DFT results

With MN12-SX, we obtain for BiAsSb₂S₃Te₃ in No. 6 a calculated smallest direct gap of 0.418 eV and a median energy of the optical transitions of 2.615 eV.

Calculations on GaAl6BN8 in P3m1 with DD-r²SCANH yield a calculated smallest direct gap of 5.811 eV.

Calculations on Zn₅HgSSe₅ in No. 146 (constrained to the Cd₅HgSSe₅ lattice) with AM05 yield a calculated smallest direct gap of 0.276 eV.

Calculations on BaAl₂ZrO₆ in No. 14 ((001) biaxial strain, ε = -2.4%) with HSE06@PBE yield a calculated smallest direct gap of 5.753 eV.

With DFT (r2SCAN), we obtain for Si₂Ge₃ in No. 160 (P = 1.5 GPa) a calculated smallest direct gap of 1.087 eV.

Calculations on RbPbCl3 in R-3 with hybrid DFT (HSE06) yield a calculated smallest direct gap of 4.742 eV and a hole mass (harmonic mean over directions) of 3.683 m_e.

Calculations on Cd₃STe₂ in No. 44 ((001) biaxial strain, ε = -2%) with DD-RSH-CAM yield a calculated smallest direct gap of 1.415 eV.

With hybrid DFT (HSE06), we obtain for In₂Ga₂P₃As in No. 156 a calculated smallest direct gap of 0.988 eV.

With PBEsol0, we obtain for BiN₂F₅ in No. 71 ((100) biaxial strain, ε = -1.5%) a calculated smallest direct gap of 5.374 eV.

With MS-B86bl, we obtain for WMo₂S₂Se₄ in No. 8 (-3.6% biaxial strain parallel to (001), zero out-of-plane strain) a calculated smallest direct gap of 1.480 eV.

With rev-vdW-DF2, we obtain for CN₂OSe₂ in No. 19 (P = 1 GPa) a calculated smallest direct gap of 1.324 eV.

With DD-RSH-CAM, we obtain for SnSi₅N₈ in No. 82 (constrained to the GeSi₅N₈ lattice) a calculated smallest direct gap of 6.164 eV.

With HSE06+D3, we obtain for Zr2SOH2Br2 in Pm (+3.6% shear strain between [100] and [010]) a calculated smallest direct gap of 3.553 eV, a median energy of the optical transitions of 7.091 eV, an energy relative to the unstrained cell of 5.007 meV/atom and a shear stress of 2.573 GPa.

Calculations on Tl₆WO₁₂ in No. 148 with hybrid DFT (HSE06) yield a calculated smallest direct gap of 1.469 eV.

Calculations on MgGa₂O₄ (magnesium gallate) in No. 62 with hybrid DFT (HSE06) yield a calculated smallest direct gap of 4.932 eV.

With r²SCAN+D3(BJ), we obtain for CBrN in R3m a calculated smallest direct gap of 5.709 eV.

With DFT (PBEsol), we obtain for Tl₃AsSe₃ (thallium arsenic selenide) in No. 160 (+2.25% uniaxial deformation along [11̄00], cell otherwise fixed) a calculated smallest direct gap of 0.658 eV. As measured, unstrained Tl3AsSe3 (R3m) has a band gap of 1.3 eV.

With DFT (r2SCAN), we obtain for TlI-type tin monosulfide ((010) biaxial strain, ε = +2%) a calculated smallest direct gap of 1.070 eV. Experimentally, unstrained SnS (alpha-SnS, orthorhombic Pnma) has a smallest direct gap of 1.3 eV (single crystal, 300 K, spectroscopic ellipsometry).

Calculations on RbBrF in No. 139 with DFT (PBEsol) yield a calculated smallest direct gap of 2.364 eV.

Calculations on orthorhombic zinc silicon nitride in No. 33 with BLYP+D3(BJ) yield a calculated smallest direct gap of 4.034 eV.

Calculations on B7N3P3As in Imm2 (at 12 GPa) with DFT (r2SCAN) yield a calculated smallest direct gap of 0.425 eV.

With DFT (r2SCAN), we obtain for In₃Ga₂As₅ in No. 5 a calculated smallest direct gap of 0.348 eV.

Calculations on C₇H₆N₄S in No. 2 with HSE06+D3(BJ) yield a calculated smallest direct gap of 2.921 eV.

With DFT-LDA, we obtain for PbZnOTe in No. 186 a calculated smallest direct gap of 1.679 eV.

With hybrid DFT (HSE06), we obtain for M'-yttrium tantalate a calculated smallest direct gap of 6.168 eV and a hole mass (harmonic mean over directions) of 1.893 m_e. In the lab, YTaO4 (C2/c) shows a band gap of 5.0 eV (transmittance).

With rVV10, we obtain for C₆H₉NO₄S in No. 14 (P = 2 GPa) a calculated smallest direct gap of 3.551 eV.

With GW (G₀W₀@HSE06), we obtain for Ti₃ZrO₈ in No. 111 a calculated smallest direct gap of 4.387 eV.

Calculations on α-lithium nitride ((0001) biaxial strain, ε = -1.2%) with GW (G₀W₀@PBE) yield a calculated smallest direct gap of 1.991 eV.

Calculations on Cu2HgSnSe2S2 in Fmm2 (+0.8% biaxial strain in the (001) plane) with hybrid DFT (HSE06) yield a calculated smallest direct gap of 0.558 eV.

With hybrid DFT (HSE06), we obtain for In₅As₃S₃ in No. 25 ((010) biaxial strain, ε = +3.6%) a calculated smallest direct gap of 0.972 eV, an energy relative to the unstrained cell of 18.68 meV/atom and a mean in-plane stress, positive in tension of 2.842 GPa.

Calculations on BiSe₂ (bismuth diselenide) in No. 12 (-3.6% strain applied along the [010] axis) with LAK yield a calculated smallest direct gap of 1.238 eV.

With GLLB-SC, we obtain for ZnGaF₅ in No. 71 (-1.5% strain applied along the [100] axis) a calculated smallest direct gap of 7.631 eV.